Computed values

## Pb4CdS5 [I4/m]
HSE results
density ρ: 7.187 g/cc
mean nearest-neighbour (NN) spacing: 2.791 angstrom
cell parameter a: 9.269 angstrom
cell length c: 5.925 angstrom
S-site bond length averaged over the 6 nearest neighbours: 2.945 angstrom

## tetragonal AlGa2N3 [I-4m2], under 2.5 GPa pressure
G0W0+BSE results
refractive index at 589 nm including excitonic effects: 2.265

## omega-phase Ti, +2.4% axial strain in the [1-100] direction
GGA-PBEsol results
V/N: 16.7 Å^3/atom
experiment: unstrained Ti (P63/mmc): volume 17.66 Å³/atom (diffraction)

## cubic AlSc3O [Pm-3m]
MACE-MPA-0 (machine-learned potential) results
VRH shear modulus G: 63.36 GPa
Young's modulus (Voigt–Reuss–Hill average): 154.1 GPa
single-crystal elastic constant C11: 157.4 GPa
single-crystal elastic constant C12: 57.08 GPa
single-crystal elastic constant C44: 74.07 GPa
Poisson's ratio (Hill): 0.216

## hexagonal BiFeV [P63/mmc]
HSE results
remark: doubtful: the cell isn't fully relaxed
average DOS within approximately ±0.2 eV of the Fermi level: 0.201 states/eV per atom
spin polarisation in the vicinity of the Fermi level: -52.71 %
largest atomic spin magnetic moment: 3.237 μB

## Au2P2TeSe3 [P1]
BEEF-vdW results
V/N: 26.9 Å^3/atom

## orthorhombic AuPtPdHf [F222]
PBEsol+DMFT results
highest long-lived on-site d-electron moment in the paramagnetic (PM) phase: 0.000 μB
largest equal-time local magnetic moment of any d shell: 0.762 μB
quasiparticle mass renormalisation: 1.004

## TiMoGe [Pmmn]
LDA results
remark: doubtful: it includes the strain energy of another functional's geometry
formation energy per atom: -0.49 eV/atom

## tetragonal AlW8B3 [P422]
r²SCAN results
formation energy per atom: -0.11 eV/atom

## Ge3Si2C [P3m1]
SevenNet-0 (machine-learned potential) results
min. optical phonon freq. at Γ (imag. as negative): 71.73 cm-1

## orthorhombic Pt3Pd3Hf2 [Fmmm]
PET-OMAD-S (machine-learned potential) results
K0: 205 GPa

## hexagonal Ir3Mo [P63/mmc]
r²SCAN results
cell parameter a: 5.503 angstrom
cell length c: 4.387 angstrom
density ρ: 19.41 g/cc
mean nearest-neighbour (NN) spacing: 2.707 angstrom
shortest Ir–neighbor distance in the first coordination shell: 2.707 angstrom
maximum first-shell bond length around iridium: 2.757 angstrom
experiment: a = 5.487, c = 4.385 Å (MgCd3 type)

## hexagonal Cr2CSn [P63/mmc]
GGA-PBEsol results
magnetic moment: 0.47 μB/atom

## MoPAs [Cmc21], -0.75% biaxial strain in the (001) plane
MACE-MPA-0 (machine-learned potential) results
remark: without LO-TO splitting
highest phonon wavenumber at q = 0 (without LO–TO splitting): 377 cm-1

## monoclinic ordered GaTa0.5Nb0.5O4 [P2]
GGA-PBEsol results
remark: doubtful
electron band mass: 1.09 m_e

## monoclinic GaCuBeS3 [Cm], same cell size and shape as BeCuGaSe3
HSE results
calculated energy band gap: 1.87 eV

## triclinic AgCuBa2O8 [P1]
MS0 results
calculated energy band gap: 0.98 eV

## SnS2 [Fd-3m]
r2SCAN+D3(BJ) results
ε(0): 12.4
experiment: SnS2 (P-3m1): static permittivity 17.8 (in the basal plane)

## rhombohedral Ge3Bi2SeTe5 [R3m]
r2SCAN+rVV10 results
formation energy per atom: -0.12 eV/atom

## trigonal Cd5MgS2Te4 [P3m1], under 6 GPa pressure
GGA-PBEsol results
V/N: 27.5 Å^3/atom

## Be3Mg5S6Se2 [P3m1]
r²SCAN results
remark: without LO-TO splitting
highest phonon wavenumber at q = 0 (without LO–TO splitting): 625 cm-1

## Sr2Si2As3P [C2]
r²SCAN results
density ρ: 4.069 g/cc
mean nearest-neighbour (NN) spacing: 2.493 angstrom
cell parameter a: 10.55 angstrom
cell length b: 7.046 angstrom
cell length c: 7.018 angstrom
β (conventional cell): 130.3 degrees

## rhombohedral Cd4RbP2As [R-3m], +1% (0001) biaxial strain
MACE-MPA-0 (machine-learned potential) results
ΔE vs. the undeformed cell: 1.373 meV per atom
mean in-plane stress σ∥ (positive = tensile): 0.809 GPa

## Cu2O [Pn-3m], +4.5% shear strain between [110] and [001]
DD-r2SCANH results
calculated energy band gap: 1.75 eV
experiment: unstrained Cu2O (Pn-3m): band gap 2.17 eV